DFT results

[GGA-PBEsol] YTaN2O (space group P4mm), at 2.5 GPa: volume = 13.0 Å³/atom
[r²SCAN] TaW2Mo5 (space group P4/mmm): volume = 15.9 Å³/atom
[GGA-PBEsol] Sr3CuMoO6 (space group C2/c): volume = 14.1 Å³/atom
[HISS] Ba6Bi3N2 (space group I4/mmm) (remark: doubtful: it relaxed to a cell whose proportions differ from the given one's by over 8%): volume = 37.4 Å³/atom
[AM05] BaYCu2Sn2 (space group P-3m1): volume = 24.7 Å³/atom
[r2SCAN+rVV10] Sc4ZrFe5 (space group P4/mmm) (remark: doubtful: the cell's symmetry or starting geometry may have kept it from a lower structure): volume = 16.8 Å³/atom
[GGA-PBEsol] ordered Mg0.25Hg0.75Se (space group Pmm2): volume = 28.3 Å³/atom
[GGA-PBEsol] AmOCl (space group P4/nmm), +1.5% uniaxial strain along [110]: volume = 17.4 Å³/atom; vs observed: unstrained AmOCl (P4/nmm): volume 18.08 Å³/atom (diffraction)
[r²SCAN] Cu3Ti-type Cu3Sn, ε_[010] = +1.2%, uniaxial: volume = 14.1 Å³/atom; vs observed: unstrained Cu3Sn (Pmmn): volume 14.05 Å³/atom (diffraction)
[GGA-PBEsol] AgAu2InSn2 (space group P-4m2): volume = 22.8 Å³/atom
[MACE-MPA-0 (machine-learned potential)] Ca2Cu2ZnO2S2 (space group I4/mmm): volume = 14.8 Å³/atom
[PET-OMat-S (machine-learned potential)] LaPtGa2 (space group Cmmm), -4.5% biaxial strain parallel to (010): volume = 20.8 Å³/atom
[GGA-PBEsol] Zr2Ti4GeAs2 (space group Amm2), under an applied pressure of 3 GPa: volume = 16.9 Å³/atom
[r²SCAN] ordered In2.5Ga0.5Se4 (space group I-4): volume = 26.9 Å³/atom
[PET-OMat-S (machine-learned potential)] Cr4NbGa3 (space group I4/mmm): volume = 14.3 Å³/atom
[GGA-PBEsol] BaCuTeF (space group P4/nmm): volume = 22.0 Å³/atom
[HSE06] MgSb4O8 (space group P-1): volume = 14.4 Å³/atom
[MACE-MPA-0 (machine-learned potential)] CaCdC2O6 (space group R-3): volume = 12.4 Å³/atom
[GGA-PBEsol] SnSi2O6 (space group C222), -2.4% biaxial strain in the (001) plane: volume = 16.0 Å³/atom
[r²SCAN] Sc5PSe4 (space group I4/m), ε_[100] = -0.8%, uniaxial: volume = 20.1 Å³/atom
[LDA] CdCuZn2Se4 (space group I-42m): volume = 22.2 Å³/atom
[r²SCAN] Cu2HgGeSe2Te2 (space group Amm2): volume = 25.9 Å³/atom
[EAM (force field)] Ti8Fe3Ag (space group P4/mmm): volume = 15.9 Å³/atom
[SevenNet-0 (machine-learned potential)] V6WPd (space group I4/mmm): volume = 14.0 Å³/atom
[HSE06] ilmenite-type CdSnO3: volume = 13.0 Å³/atom
[r2SCANh] SiC (space group P3m1): volume = 10.6 Å³/atom; vs observed: SiC (R3m): volume 10.36 Å³/atom (diffraction)
[PET-OMat-S (machine-learned potential)] Bi2Te3 (space group Fdd2), -1% biaxial strain parallel to (100) (remark: doubtful: it relaxed to a cell whose proportions differ from the given one's by over 8%): volume = 38.5 Å³/atom; vs observed: unstrained Bi2Te3 (R-3m): volume 33.87 Å³/atom (diffraction)
[r²SCAN] ordered Ba0.5Sr0.5SbO3 (space group Cm): volume = 14.8 Å³/atom
[GGA-PBEsol] Nb2Co3NiSi6 (space group R3m): volume = 13.7 Å³/atom
[LDA] CsUAuTe3 (space group Cmcm), +1.2% biaxial strain parallel to (010): volume = 32.8 Å³/atom
[GFN1-xTB (tight binding)] ordered NbMo0.5W0.5Se4 (space group Pm), -1% biaxial strain parallel to (001) (remark: doubtful: it relaxed to a cell whose proportions differ from the given one's by over 8%): volume = 18.0 Å³/atom
[GGA-PBEsol] kesterite Ag2ZnSiS4, -1.5% biaxial strain parallel to (001): volume = 20.0 Å³/atom